DFT results

crystal  space group  functional  result  measured
lead magnesium cadmium oxide (PbMgCdO$_4$)  Cmc2$_1$, orthorhombic  r2SCAN  bulk modulus 139 GPa  -
B2 RuGa  Pm$\bar{3}$m, cubic  r2SCAN  formation energy -0.33 eV per atom  formation enthalpy = -70.8 kJ/mol (give or take 0.024, by direct synthesis calorimetry)